Computed values

crystal & space group & case & measured & theory & remark & result \\
\hline
Al2ScPd3 & No. 123 & - & - & optB88-vdW & doubtful: it includes the strain energy of another functional's geometry & formation energy -0.86 eV/atom \\
ScAlN2 & No. 156 & (11-20) in-plane biaxial strain of -1% & - & r2SCAN & - & computed smallest direct gap 3.625 eV \\
AuAsS & No. 62 & - & - & PBEsol & without LO-TO splitting & highest zone-center phonon 349 cm-1 \\
HgZn3S2Te2 & No. 156 & - & - & PBEsol & - & elastic constant C44 15.46 GPa; Poisson's ratio (Hill average) 0.342; longitudinal speed of sound in a polycrystal 3.672 km/s; transverse speed of sound in a polycrystal 1.801 km/s; elastic Debye temperature 206.2 K \\
Ru5Pt & P-62m & - & - & PET-MAD-S 1.6 (machine-learned potential) & - & bulk modulus 272 GPa \\
TiN & F-43m & - & TiN (phase not stated): band gap 0 eV (metallic, no gap) & HSE06 & - & computed band gap 0.00 eV \\
antiperovskite Ca3SnO & No. 221 & (111) in-plane biaxial strain of +0.75% & unstrained Ca3SnO (Pm-3m): volume 22.59 Å³/atom (diffraction) & PBEsol & - & volume 22.0 Å³/atom \\
hexagonal Mn3Ge & P63/mmc & - & ordered moment 2.4 μB (D0_19, for Mn, 77 K, composition Mn3.4Ge) & PBEsol & - & density of states within about 0.2 eV of the Fermi level 1.288 states/eV per atom; spin polarisation near the Fermi level 52.36 %; largest spin moment on one atom 1.463 μB \\